Computed values

In the lab, Li2ZnSnSe4 (Pc) shows a = 6.685, b = 7.03 Å (single crystal, 296 K, single-crystal X-ray diffraction, on the paper's own axes).
Task: estimate the RPBE result for Li2ZnSnSe4 (space group Pc).
Answer: lattice parameter along the a axis 6.895 Å, b 7.246 Å, c-axis length 10.999 Å and angle between the a and c axes 128.75 deg

Measurements on HoB2 (P6/mmm) find a = 3.279, c = 3.811 Å (AlB2 type, high-pressure synthesis).
Task: estimate the B3LYP result for AlB2-type HoB2.
Answer: lattice parameter along the a axis 3.290 Å and c-axis length 3.861 Å

In the lab, PbCO3 (Pnma) shows a = 5.19 Å (oP20, on the paper's own axes).
Task: estimate the MS2 result for cerussite (PbCO3) (space group Pnma).
Answer: lattice parameter along the a axis 6.122 Å, b 5.161 Å and c-axis length 8.487 Å

In experiments on Ti2GeC (P63/mmc), a = 3.078, c = 12.934 Å (298 K).
Q: What does PBEsol give for Ti2GeC MAX phase (space group P63/mmc)?
A: The lattice parameter along the a axis is 3.052 Å and the c-axis length is 12.892 Å.

As measured, Cu2CoSnS4 (I-42m) has a = 5.4, c = 10.796 Å (stannite, powder XRD).
Q: What does HSE06+D3 give for stannite Cu2CoSnS4 (remark: D3 may have made this false)?
A: The lattice parameter along the a axis is 5.344 Å and the c-axis length is 10.703 Å.

Measurements on Ba3Bi2TeO9 (P-3c1) find a = 6.183, c = 14.864 Å (diffraction).
Task: estimate the BEEF-vdW result for Ba3Bi2TeO9 (space group P-3c1).
Answer: lattice parameter along the a axis 6.288 Å and c-axis length 15.050 Å

Measurements on BiSbO4 (C2/c) find b = 4.889 Å (powder XRD, on the paper's own axes).
Task: estimate the PBE+D3 result for kyawthuite (BiSbO4) (space group C2/c).
Answer: lattice parameter along the a axis 12.059 Å, b 4.958 Å, c-axis length 5.519 Å and angle between the a and c axes 105.88 deg

In the lab, NbSi2 (P6222) shows a = 4.785, c = 6.576 Å (CrSi2 type (C40), X-ray diffraction).
Task: estimate the PBE result for hexagonal NbSi2.
Answer: lattice parameter along the a axis 4.813 Å and c-axis length 6.612 Å